Computed values

With PBEsol, we obtain for ordered Ba₀.₇₅Sr₀.₂₅CoO₃ [Pm] (spin-polarized, FM) a volume of 12.6 Å³ per atom. Calculations on ordered In₀.₈₇₅Al₀.₁₂₅P₀.₈₇₅As₀.₁₂₅ [Pm] (under biaxial strain of +1% in the (001) plane) with MACE-MPA-0 (machine-learned potential) yield a volume of 26.5 Å³ per atom. Calculations on CoSi [P63/mmc] with PBEsol yield a volume of 14.4 Å³ per atom. Calculations on ordered In₀.₇₅Ga₀.₂₅P [R3m] (uniaxially strained by -1% along [0001]) with PBE yield a volume of 24.9 Å³ per atom. With PBE+D3(BJ), we obtain for RbCs₂I₃ [I4/mmm] (uniaxially strained by +1.5% along [001]) a volume of 55.4 Å³ per atom. Calculations on Ni₂IrFe [Pmm2] (uniaxially strained by +1% along [010]) with MACE-MPA-0 (machine-learned potential) yield a volume of 12.3 Å³ per atom. In experiments on PdSi (Pnma), the volume is 14.51 Å³/atom (diffraction). Calculations on PdSi [Fm3̄m] with r2SCAN yield a volume of 15.9 Å³ per atom. In experiments on TaVO5 (Pnma), the volume is 16.19 Å³/atom (diffraction). With PET-OMAD-S (machine-learned potential), we obtain for TaVO5 [Pm] a volume of 12.4 Å³ per atom. With Tersoff (force field), we obtain for ordered Ge₀.₂₅Si₀.₇₅ [Fmm2] (uniaxially strained by -0.5% along [001]) a volume of 21.9 Å³ per atom. Measurements on TiMnO3 (R-3) find a volume of 10.89 Å³/atom (diffraction). Calculations on TiMnO₃ [R3c] with PBEsol yield a volume of 10.4 Å³ per atom. Calculations on ZnPbSeTe [P3m1] with PBEsol yield a volume of 32.9 Å³ per atom. Calculations on SnPdCuAg [R3m] (external pressure of 6 GPa) with r2SCAN yield a volume of 15.6 Å³ per atom. With PET-OMat-S (machine-learned potential), we obtain for Ta₂SnMnO₈ [C2/m] (under biaxial strain of +0.8% in the (100) plane) a volume of 15.2 Å³ per atom. With rVV10, we obtain for ordered W₀.₅Mo₀.₅SeTe [P6̄m2] (uniaxially strained by +1.5% along [11̄00]) a volume of 24.1 Å³ per atom. With PBE, we obtain for GeSi₂O₆ [C222] a volume of 14.9 Å³ per atom. Calculations on Sc3V2Si3 [P63/mcm] with PBE yield a volume of 16.4 Å³ per atom. Experiment gives unstrained Ni3B (Pnma) a volume of 9.48 Å³/atom (293 K, diffraction). With PBEsol, we obtain for Ni₃B [Pnma] (uniaxially strained by -2.4% along [010]) a volume of 9.0 Å³ per atom. Calculations on FePdPtNi [Pmmm] with PBEsol yield a volume of 13.1 Å³ per atom. With PET-OMat-S (machine-learned potential), we obtain for ordered Sn₀.₂Si₀.₈C [P3m1] a volume of 11.6 Å³ per atom. Calculations on Y₂CaGe₂ [P4/mbm] with PET-OMat-S (machine-learned potential) yield a volume of 24.9 Å³ per atom. Calculations on B₂AlP₂As [P3m1] (uniaxially strained by -1.2% along [0001]) with PBE yield a volume of 15.3 Å³ per atom. Calculations on CaZn3O4 [Fmm2] (I-4 order) with PBEsol (remark: doubtful: it relaxed to a cell whose proportions differ from the given one's by over 8%) yield a volume of 13.0 Å³ per atom. With MACE-MPA-0+D3(BJ) (machine-learned potential), we obtain for ordered Mg₀.₃₇₅Cd₀.₁₂₅Zn₀.₅O [Pm] (under biaxial strain of +1.5% in the (001) plane) a volume of 12.7 Å³ per atom. Calculations on L12 Cu₃Fe [Pm3̄m] with EAM (force field) (remark: not the ground state) yield a volume of 11.9 Å³ per atom. Calculations on BeNaKF₄ [P6₃] with PBEsol yield a volume of 15.4 Å³ per atom. With PBEsol, we obtain for ordered Ta₀.₅Nb₀.₅Mo₂ [F4̄3m] a volume of 16.7 Å³ per atom. With PBEsol, we obtain for ordered Ni₂Ge₀.₅Si₀.₅ [C2/m] (external pressure of 6 GPa) a volume of 12.2 Å³ per atom. With PBE, we obtain for TaZrN₂ [P4/mmm] a volume of 11.4 Å³ per atom. Calculations on Ru₃LuC [Pm3̄m] with r2SCAN yield a volume of 13.8 Å³ per atom. Calculations on WTiN [P31m] with PBE yield a volume of 12.2 Å³ per atom. Calculations on In₈CdNi [C222] with PBEsol yield a volume of 23.8 Å³ per atom. Calculations on Ga₄N₃As [R3m] with PBEsol yield a volume of 13.7 Å³ per atom.